DFT results

r2SCAN meta-GGA gives the (11-20) surface of BaNbRhO6 in P312 (7.9 Å film) a largest spin moment on one atom of 0.371 μB.
r2SCAN+rVV10 gives Fr2MoOCl5 in I4mm, #107 a largest spin moment on one atom of 0.479 μB.
DFT-LDA predicts that Rb2NiCl5(100) surface in I4mm, #107 (7.0 Å thick film) has a largest spin moment on one atom of 0.633 μB.
HISS gives TiClI2 in Ama2 a largest spin moment on one atom of 0.907 μB.
r2SCAN meta-GGA gives MnZnF4(010) surface in P2_1/c, #14 (4.8 Å thick film) (remark: not the ground state) a largest spin moment on one atom of 4.591 μB.
DFT (PBEsol) predicts that Pb_Ga in D019 PuGa3 (1 out of 18) (remark: not the ground state; doubtful: the result may have an error that comes from the set-up or the analysis) has a largest spin moment on one atom of 4.832 μB.
r2SCAN+rVV10 gives Y2CoNiO6 in R-3, #148 a largest spin moment on one atom of 1.492 μB.
r2SCAN+rVV10 gives K2RuBr6 in C2/m a largest spin moment on one atom of 1.515 μB.
PBEsol+SOC gives Gd2Bi2S3O3 in Cm, #8 a largest spin moment on one atom of 6.728 μB and a largest orbital moment on one atom, in size of 0.020 μB.
r2SCAN+D3(BJ) predicts that Cd8AlZn15S24 in P3m1, #156 (remark: doubtful: the moment doesn't fit the electron count, so bands are partly filled on this k-mesh) has a largest spin moment on one atom of 0.026 μB.
GAM gives Lu_Ba in NiAs-type barium monoxide in P6_3/mmc, #194 (6.25% Lu-doped) a largest spin moment on one atom of 0.017 μB.
WC predicts that Ag2Cr2SiS6(010) surface in C2/m, #12 (5.1 Å thick film) (remark: not the ground state) has a largest spin moment on one atom of 3.144 μB.
DFT-LDA gives ZnBi2MnO6 in R3, #146 a largest spin moment on one atom of 2.575 μB.
r2SCAN meta-GGA predicts that protactinium(IV) chloride(001) surface in I4_1/amd, #141 (7.5 Å thick film) has a largest spin moment on one atom of 0.931 μB.
BEEF-vdW gives InMnF3 in Ama2 (remark: not the ground state) a largest spin moment on one atom of 4.551 μB.
DFT (PBEsol) predicts that Fe2HfF8(110) surface in I-42m, #121 (10.4 Å thick film) (remark: doubtful: the cell isn't fully relaxed) has a largest spin moment on one atom of 3.486 μB.
HSE06 hybrid DFT gives Zn_P^0 in SrCaZnPAs in Cmc2_1, #36 (periodic cell with 30 atoms) (remark: doubtful: the result may have an error that comes from the set-up or the analysis) a largest spin moment on one atom of 0.147 μB.
r2SCAN meta-GGA predicts that MgHg2MnTe4 in P-4m2 has a largest spin moment on one atom of 4.546 μB.
Hartree-Fock predicts that FrMnBr3 in P63/mmc (remark: not the ground state) has a largest spin moment on one atom of 4.803 μB.
SCAN+rVV10 gives Mn5BeTe6 in Cm, #8 (remark: not the ground state) a largest spin moment on one atom of 4.485 μB.
r2SCAN meta-GGA predicts that a (010) film of Sr2FeTaO6 (about 11 Å thick, with S for the outermost O) has a largest spin moment on one atom of 4.015 μB.
HSE06 hybrid DFT gives InCdTiCl6 in P312, #149 a largest spin moment on one atom of 0.882 μB.
DFT-LDA predicts that Sc5RhIn4 in P4/mmm, #123 has a largest spin moment on one atom of 0.000 μB.
HSE06 hybrid DFT gives H_i^0 in MgZrGe2O7 in C2, #5 (periodic cell with 33 atoms) (remark: doubtful: two programs disagree under PBEsol) a largest spin moment on one atom of 0.663 μB.
HSEsol predicts that Li2MgIrO4 in P2/m has a largest spin moment on one atom of 0.683 μB.
PBEsol+U predicts that Ca2MnO4 in Pbam has a largest spin moment on one atom of 3.194 μB. Measurements on Ca2MnO4 (K2NiF4 type) find an ordered moment of 2 μB (for Mn, neutron diffraction).
r2SCAN+rVV10 predicts that a neutral Sn interstitial in Sn2HfSiO6 in R3 (40-atom cell) has a largest spin moment on one atom of 0.406 μB.
HSE06 hybrid DFT gives BaCo2F6(11-20) surface in P-31m, #162 (8.0 Å thick film) a largest spin moment on one atom of 2.731 μB.
HISS gives cesium hexachlororuthenate(110) surface in Fm-3m, #225 (3.6 Å thick film) a largest spin moment on one atom of 1.655 μB.
r2SCAN meta-GGA predicts that gadolinium titanate pyrochlore has a largest spin moment on one atom of 6.823 μB. As measured, it has an ordered moment of 6.7 μB (for Gd, give or take 0.1, the largest, on the ordered three quarters of sites, at 0.03 K, by neutron diffraction, on a powder).
r2SCAN meta-GGA predicts that KCeSe4(100) surface in P4/nbm, #125 (9.4 Å thick film) has a largest spin moment on one atom of 0.960 μB.
mBEEF gives CrAsSe(001) surface in P2_13, #198 (12.1 Å thick film) a largest spin moment on one atom of 3.228 μB.